Simulation summary

DFT (r2SCAN) gives a (013)-oriented surface of CoTaP (Pnma, orthorhombic) a work function of 4.31 eV.
r2SCAN+rVV10 predicts that TlSbP2Se6 (P21) has a volume of 27.0 Å³/atom.
r2SCANh gives Ga2Ti2O7 (P21/c) a calculated band gap of 4.75 eV.
DFT (r2SCAN) gives a (10-12)-oriented surface of AlYTeO<sub>6</sub> (P-31c, trigonal) a surface energy of 1.34 J/m2.
G0W0 from r2SCAN gives InNb<sub>4</sub>Ti (Cmmm, orthorhombic) a lifetime of electrons at 2 eV by G0W0 of 5.4 fs, an inelastic mean free path of electrons at 2 eV by G0W0 of 1.8 nm, an inelastic mean free path of electrons at 5 eV by G0W0 of 0.51 nm, a lifetime of holes at 2 eV by G0W0 of 3.4 fs and an inelastic mean free path of holes at 2 eV by G0W0 of 1.0 nm.
r2SCAN+rVV10 gives SnZnAsP (Cc, monoclinic) (temperature: 300) a lattice thermal conductivity along c at 300 K by the Boltzmann equation in r2SCAN of 23.64 W/(m K). As measured, SnZnAsP (alloy, I-42d) has a thermal conductivity of 2.3 W/(m K) (300 K, flash thermal diffusivity).
DFT (r2SCAN) gives Ca2InGe2 (P4/mbm) a volume of 24.0 Å³/atom.
DFT (r2SCAN) gives Y6IrO12 (R-3) a free path beyond which half of the heat is carried at 300 K by the Boltzmann equation in r2SCAN of 45.8 nm and a share of the heat-carrying phonons' scattering that is by four-phonon collisions at 300 K by the Boltzmann equation in r2SCAN of 7.3 %.
Boltzmann equation in r2SCAN, with Zr's mass set to 178.5 gives painite (CaAl<sub>9</sub>ZrO<sub>18</sub>B) (temperature: 300, mass of: Zr, mass: 178.5) a share of the lattice thermal conductivity that is tunnelling between modes at 300 K by the Boltzmann equation in r2SCAN, with one element's mass changed of 19.29 %, a share of the heat-carrying phonons' scattering that is by four-phonon collisions at 300 K by the Boltzmann equation in r2SCAN, with one element's mass changed of 4.5 %, a free path beyond which half of the heat is carried at 300 K by the Boltzmann equation in r2SCAN, with one element's mass changed of 25.4 nm, a lattice thermal conductivity along a at 300 K by the Boltzmann equation in r2SCAN, with one element's mass changed of 4.52 W/(m K), a lattice thermal conductivity along b at 300 K by the Boltzmann equation in r2SCAN, with one element's mass changed of 4.52 W/(m K) and a lattice thermal conductivity along c at 300 K by the Boltzmann equation in r2SCAN, with one element's mass changed of 7.15 W/(m K).
DFT (r2SCAN) gives rhombohedral gadolinium chromium borate a net moment of 0.80 μB/atom.
r2SCAN+DMFT at 600 K with a fixed double counting, paramagnetic, from the conductivity under 0.5 eV gives Nb3Fe20B6 (Fm-3m) a plasma energy of the conductivity under 0.5 eV by DMFT of 4.63 eV.
DFT (r2SCAN) gives La<sub>2</sub>Sr<sub>2</sub>O<sub>5</sub> (Cmcm, orthorhombic) a calculated band gap of 3.52 eV.
hybrid DFT (HSE06) gives BiSr<sub>2</sub>RbO<sub>5</sub> (P2<sub>1</sub>/c, monoclinic) a calculated band gap of 3.04 eV.
DFT (r2SCAN) predicts that Ag2SiP2 (I-42d) has a rise of the highest Raman-active line for 1% of linear compression of 21.9 cm⁻¹.
TASK predicts that Cu<sub>2</sub>SrS<sub>2</sub> (I4<sub>1</sub>/amd, tetragonal) has a calculated band gap of 2.66 eV.
DFT (r2SCAN) predicts that a (110)-oriented surface of NbSi (Pnma, orthorhombic) has a work function of 4.10 eV.
DFT (r2SCAN) predicts that Zr2CoNi (Fm-3m) has a bulk modulus of 136 GPa.
DFT (r2SCAN) gives a (10-13)-oriented surface of LaPoF (P6<sub>3</sub>/mmc, hexagonal) a surface energy of 0.57 J/m2.
DEVSIM, from AMSET on HSE06's bands gives Bi3ScSe6 (R-3) (remark: with a gap too narrow to bar tunnelling) an on-current of the n-type transistor of 106 μA/μm.
Boltzmann equation in r2SCAN+rVV10 predicts that rock-salt magnesium sulphide has a share of the lattice thermal conductivity that is tunnelling between modes at 300 K by the Boltzmann equation in r2SCAN of 0.97 %, a ratio of the best direction's lattice thermal conductivity to the worst's at 300 K by the Boltzmann equation in r2SCAN of 1.00, a lattice thermal conductivity in its worst direction at 300 K by the Boltzmann equation in r2SCAN of 19.13 W/(m K), a mean width of the phonons, as a share of their frequency, at 300 K by the Boltzmann equation in r2SCAN of 1.20 % and a mean lattice thermal conductivity at 300 K by the Boltzmann equation in r2SCAN of 19.13 W/(m K).
r2SCAN+U predicts that KDyCu6O8 (Pm-3) has an energy of formation of -1.33 eV/atom.
r2SCAN with independent particles and HSE06's gap predicts that Al<sub>4</sub>Y<sub>2</sub>Sr<sub>6</sub>O<sub>15</sub> (C2, monoclinic) has a Abbe number of 49.1.
r2SCAN+rVV10 predicts that BeSiAsP (I212121) (no spin) has an energy of formation of -0.36 eV/atom.
r2SCAN0 predicts that yttrium trifluoride (P-3c1, trigonal) has a calculated band gap of 11.44 eV.
DFT (r2SCAN) gives zircon-type gadolinium vanadate an energy of formation of -3.25 eV/atom.
DFT (r2SCAN) gives tetragonal TlInTe2 (I4/mcm) an energy of formation of -0.49 eV/atom.
r2SCAN+rVV10 gives germanium(IV) sulfide (Pa-3, cubic) a shear modulus of 25 GPa and a Young's modulus of 69 GPa. Experimentally, GeS2 (amorphous) has a shear modulus of 6.06 GPa (glass, listed for glass transition range) and a Young's modulus of 20 GPa.
Boltzmann equation in r2SCAN+U, with Ca's mass set to 87.6 predicts that Cu<sub>2</sub>CaRaO<sub>4</sub> (P4/mmm, tetragonal) (temperature: 300, grain: 50, mass of: Ca, mass: 87.6) (remark: without scattering by spins) has a mean lattice thermal conductivity at 300 K by the Boltzmann equation in r2SCAN+U, with one element's mass changed of 4.52 W/(m K), a lattice thermal conductivity in its best direction at 300 K by the Boltzmann equation in r2SCAN+U, with one element's mass changed of 5.51 W/(m K), a lattice thermal conductivity in its worst direction at 300 K by the Boltzmann equation in r2SCAN+U, with one element's mass changed of 2.55 W/(m K), a ratio of the best direction's lattice thermal conductivity to the worst's at 300 K by the Boltzmann equation in r2SCAN+U, with one element's mass changed of 2.16, a mean lattice thermal conductivity with one isotope of each element at 300 K by the Boltzmann equation in r2SCAN+U, with one element's mass changed of 4.54 W/(m K) and a lattice thermal conductivity along a at 300 K by the Boltzmann equation in r2SCAN+U, with one element's mass changed of 5.51 W/(m K).
r2SCAN+U gives BaFe2O4 (Cmc21) (remark: without scattering by spins) a lattice thermal conductivity along a at 300 K by the Boltzmann equation in r2SCAN+U of 2.25 W/(m K), a lattice thermal conductivity along b at 300 K by the Boltzmann equation in r2SCAN+U of 2.08 W/(m K), a lattice thermal conductivity along c at 300 K by the Boltzmann equation in r2SCAN+U of 2.51 W/(m K), a lattice thermal conductivity in its best direction at 300 K by the Boltzmann equation in r2SCAN+U of 2.51 W/(m K) and a mean lattice thermal conductivity with one isotope of each element at 300 K by the Boltzmann equation in r2SCAN+U of 2.28 W/(m K).
HSE06, of the electrons alone, at long wavelengths gives PZT 75/25 (Pm, monoclinic) a refractive index of 2.289 and a birefringence of 0.062.
hybrid DFT (HSE06) predicts that K2Zn3S4 (Ibam) has a complexity factor of the electrons in HSE06 of 1, an electron mass in HSE06, in the lightest direction of 0.28 mₑ, an electron mass in HSE06, in the heaviest direction of 0.29 mₑ, a least vertical distance from the electrons' band to the next, near its edge, in HSE06 of 0.85 eV, an assured complexity factor of the electrons in HSE06 of 0.96 and an assured density-of-states mass of the electrons in HSE06 of 0.27 mₑ.
r2SCAN+rVV10 predicts that BiHgAs (P3m1, trigonal) has a bulk modulus of 29 GPa.